Calculated properties

MACE-MPA-0 (machine-learned potential) gives Nb3TiO8 (C2/m) (-4.5% biaxial strain in the (001) plane, other dimensions held) a strain energy per atom of 70.61 meV per atom and a ⟨σ_∥⟩ (tension positive) of -21.25 GPa.

DFT-LDA gives Hf3Si3N8 (P-6) an average electron effective mass of 0.46 m0.

GGA-PBEsol predicts that FePt3B4 (Pm) has a formation energy from the elements of -0.06 eV per atom.

PBE0 gives GaInSc2O6 (R3) (ordered R3 structure with 12% unlike-atom pairs) a calculated band gap E_g of 5.35 eV.

PET-OMat-S (machine-learned potential) predicts that ordered GaAs0.8Sb0.2 (R3m) ([0001] axis strained uniaxially by -1.2%) has a strain energy per atom of 1.271 meV per atom and a stress along the uniaxial loading direction (positive for tension) of -1.323 GPa.

HSE06@PBE gives SnZr2GeO8 (Pmm2) a calculated lowest direct bandgap of 2.282 eV.

GGA-PBEsol gives ZB InAs (under biaxial strain of +1.2% in the (111) plane) a strain energy per atom of 2.647 meV per atom and a ⟨σ_∥⟩ (tension positive) of 1.288 GPa.

rSCAN gives CoRh (P3m1) (under biaxial strain of -2.4% in the (0001) plane) a magnetic moment of 1.09 μB/atom.

r²SCAN predicts that AuPdIn (F-43m) (remark: doubtful: it includes the strain energy of another functional's geometry) has a formation energy from the elements of -0.19 eV per atom.

revTPSS gives L12 Fe3Ge a magnetic moment of 1.60 μB/atom. Experimentally, it has a saturation moment per atom of 1.65 μB (cubic).

AM05+U gives ZnK2H2Br2 (P4/mmm) an average electron effective mass of 0.52 m0.

GGA-PBEsol gives HfSi2O6 (C2) a min. optical phonon freq. at Γ (imag. as negative) of 68.62 cm^-1, a ⟨ε_∞⟩ of 2.660 and a directionally averaged long-wavelength refractive index of 1.631.

GGA-PBE gives ZnMn2La7 (P4/mbm) a largest atomic spin magnetic moment of 2.840 μB.

GW (G₀W₀@PBE) predicts that SrLaAlO4 (I4mm) has a calculated band gap E_g of 5.09 eV.

GGA-PBEsol predicts that hexagonal MoP has a lattice parameter a of 3.210 Å, a lattice constant c of 3.175 Å, a density of 7.441 g/cm3, an average nearest-neighbor distance of 2.440 Å and a minimum distance from Mo to any other atom of 2.440 Å. As measured, MoP (P-6m2) has a = 3.226 Å (WC-type hexagonal, single crystal, 300 K, single-crystal X-ray diffraction) and a density of 7.34 g/cm³ (hexagonal, 298 K).

GGA-PBE gives Sc2InBN4 (Cmmm) a min. optical phonon freq. at Γ (imag. as negative) of -630.6 cm^-1.

DFT-LDA predicts that cubic ReO3 (Pm-3m) (+2% uniaxial strain along [001], other dimensions held) (remark: doubtful) has an average DOS within approximately ±0.2 eV of the Fermi level of 0.211 states/eV per atom.

r²SCAN predicts that Nb2Ti4CN5 (P-3m1) (constrained to the Hf4Nb2CN5 lattice) has an average DOS within approximately ±0.4 eV of the Fermi level of 0.401 states/eV per atom.

LDA (VWN) predicts that HfTi2CN2 (Imm2) ([100] axis strained uniaxially by +1%) has an average DOS within approximately ±0.2 eV of the Fermi level of 0.365 states/eV per atom.

GGA-PBE gives Cs2Pb2Br3I3 (Pmm2) a harmonic mean of the directional hole effective masses of 0.196 m0.

SevenNet-l3i5 (machine-learned potential) predicts that Sc2AlN3 (I4/mmm) has a formation energy from the elements of -1.60 eV per atom.

PBE+U gives CrCo2O5 (Cmcm) a largest atomic spin magnetic moment of 2.590 μB.

HSE06@PBE predicts that MgGeN2 (R-3m) (+2% biaxial strain parallel to (0001), zero out-of-plane strain) has a calculated band gap E_g of 3.34 eV. When MgGeN2 (Pna21) is measured, the band gap is 4.28 eV (film, optical transmittance).

PBE+D3(BJ) predicts that WVN2Se2 (P4/mmm) (under biaxial strain of +1.5% in the (001) plane) has a magnetic moment of 0.20 μB/atom.

PBE0 gives Zn5SnS6 (P3m1) a calculated lowest direct bandgap of 2.226 eV.

revPBE predicts that Nb2Hf3C5 (I4/mmm) has an average DOS within approximately ±0.2 eV of the Fermi level of 0.279 states/eV per atom.

r²SCAN gives an atomically thin sheet of CdPSe3 (remark: doubtful) a min. optical phonon freq. at Γ (imag. as negative) of 22.59 cm^-1.

GGA-PBEsol gives ZnNa4PAs (R3m) a harmonic mean of the directional hole effective masses of 0.712 m0.

AM05 gives super-tetragonal FeBiO3 (remark: doubtful: it includes the strain energy of another functional's geometry) a formation energy from the elements of -1.19 eV per atom.

DFT-LDA predicts that In2GaAlO6 (Cm) (+2.25% uniaxial strain along [010], other dimensions held) has an average nearest-neighbor distance of 1.915 Å, a shortest O–neighbor distance in the first coordination shell of 1.815 Å and a distance from oxygen to the furthest atom in its first coordination sphere of 2.170 Å.

GGA-PBEsol predicts that P2Se5 (Fdd2) has a calculated lowest direct bandgap of 0.536 eV.

PET-OMat-S (machine-learned potential) predicts that Rh6WTa (P4/mmm) has a min. optical phonon freq. at Γ (imag. as negative) of 104.3 cm^-1.